We ran PBEsol+D3(BJ) on orthorhombic ordered Al0.25Ga0.75P [Amm2, orthorhombic] and found that its V/N is 21.2 Å3/atom.

We ran PBEsol on orthorhombic WTaGe2Si2 [Amm2, orthorhombic] and found that its V/N is 14.6 Å3/atom.

We ran SG4 on orthorhombic WSiC2 [Pmn21, orthorhombic] and found that its V/N is 11.4 Å3/atom.

When trigonal GeS2 [P3121, trigonal] (-1.5% biaxial strain in the (0001) plane) is calculated with optB88-vdW, the V/N is 22.8 Å3/atom. Measurements on unstrained GeS2 (I-42d) find a volume of 22.88 Å³/atom (diffraction).

We ran PBEsol on tetragonal Mn2CoZn [P4mm, tetragonal] (at 5 GPa) (remark: doubtful) and found that its V/N is 11.0 Å3/atom.

We ran HSE06 on trigonal CaLaPd2Sb2 [P-3m1, trigonal] and found that its V/N is 25.0 Å3/atom.

We ran GFN1-xTB (tight binding) on trigonal ordered GaP0.5As0.25Sb0.25 [P3m1, trigonal] (-1% uniaxial strain along [1-100]) and found that its V/N is 24.2 Å3/atom.

When tetragonal La2Mn2O3S2 [I4/mmm, tetragonal] is calculated with PBEsol, the V/N is 16.0 Å3/atom.

We ran SCAN on Ti2NbAl5 [Pmmm] and found that its V/N is 15.9 Å3/atom.

We ran BEEF-vdW on CaS3 [P-421m] and found that its V/N is 21.4 Å3/atom.

We ran PBEsol on cubic Au3NbTe4 [P-43m, cubic] (-2% biaxial strain in the (110) plane) and found that its V/N is 29.0 Å3/atom.

We ran HSE06 on trigonal Zr2Ni4ZnAl [P-3m1, trigonal] and found that its V/N is 14.4 Å3/atom.

When triclinic WRu2 [P-1, triclinic] is calculated with PBEsol, the V/N is 14.3 Å3/atom.

When trigonal RbLiZnO2 [P3m1, trigonal] is calculated with PBEsol, the V/N is 13.3 Å3/atom.

When cubic LuNi4Au [F-43m, cubic] is calculated with LDA, the V/N is 12.8 Å3/atom.

We ran PBEsol on tetragonal ordered Ga0.2In0.8N [I4/m, tetragonal] and found that its V/N is 11.9 Å3/atom.

When V4NiPd [Cmmm] (+3% biaxial strain in the (001) plane) is calculated with r2SCAN, the V/N is 13.1 Å3/atom.

We ran PBEsol on trigonal ZnS [P3m1, trigonal] and found that its V/N is 19.2 Å3/atom. Experiment gives ZnS (4-layer polytype, P63mc) a volume of 19.81 Å³/atom (diffraction).

We ran r2SCAN+rVV10 on Ga3AlP2Sb2 [Cmm2] and found that its V/N is 24.2 Å3/atom.

When tetragonal Pt2Cu5Ni [I4/mmm, tetragonal] (+2% biaxial strain in the (100) plane) is calculated with PBEsol, the V/N is 12.5 Å3/atom.

We ran rVV10 on AuAlSSe [Pm] and found that its V/N is 24.0 Å3/atom.

We ran r2SCAN on chalcopyrite CuGaS2 (+0.75% biaxial strain in the (001) plane) and found that its V/N is 18.7 Å3/atom. In the lab, unstrained CuGaS2 (I-42d) shows a volume of 18.72 Å³/atom (diffraction).

When hexagonal ScAuGe [P63mc, hexagonal] (+0.5% uniaxial strain along [11-20]) is calculated with MACE-MPA-0 (machine-learned potential), the V/N is 18.9 Å3/atom. Measurements on unstrained ScAuGe (P63mc) find a volume of 18.34 Å³/atom (diffraction).

When Sc2Te3 [P21/m] is calculated with PBEsol, the V/N is 28.8 Å3/atom. In the lab, Sc2Te3 (Fddd) shows a volume of 29.41 Å³/atom (298 K, diffraction).

When tetragonal Mg2ZnO3 [I4/mmm, tetragonal] (-1.6% uniaxial strain along [001]) is calculated with PBEsol, the V/N is 9.4 Å3/atom.

We ran r2SCAN-L on rhombohedral PdNiO2 [R-3m, rhombohedral] (+0.5% biaxial strain in the (0001) plane) and found that its V/N is 10.8 Å3/atom.

We ran GFN1-xTB (tight binding) on rhombohedral ordered In0.4Al0.6As0.6P0.4 [R3m, rhombohedral] and found that its V/N is 23.2 Å3/atom.

We ran HSE06 on LuNbSe4 [P2/c] and found that its V/N is 24.4 Å3/atom.

When Hf4PtPd [P4/mmm] (-2.4% uniaxial strain along [001]) is calculated with r2SCAN, the V/N is 19.1 Å3/atom.

We ran SevenNet-0 (machine-learned potential) on hexagonal Mg2CoSn [P63/mmc, hexagonal] (+1% uniaxial strain along [11-20]) and found that its V/N is 18.2 Å3/atom.

When orthorhombic CSe [Pnma, orthorhombic] is calculated with r2SCAN+D3(BJ), the V/N is 27.2 Å3/atom.

When monoclinic ordered Ga0.5Al0.5P [C2/m, monoclinic] (at 2 GPa) is calculated with PET-OMat-S (machine-learned potential), the V/N is 20.7 Å3/atom.